First-principles data

Measurements on CsCuO (Ama2) find a volume of 25.60 Å³/atom (diffraction). With r2SCAN+rVV10, we obtain for CsCuO in I4/mmm, No. 139 an atomic volume of 24 A^3/atom.
Calculations on HfRhGa2 in Cmcm, No. 63 with r²SCAN yield an atomic volume of 16 A^3/atom.
With HSE, we obtain for SrMg5P4 in P-3m1, No. 164 an atomic volume of 21 A^3/atom.
With r²SCAN, we obtain for TbCuGe in P63mc, No. 186 an atomic volume of 19 A^3/atom.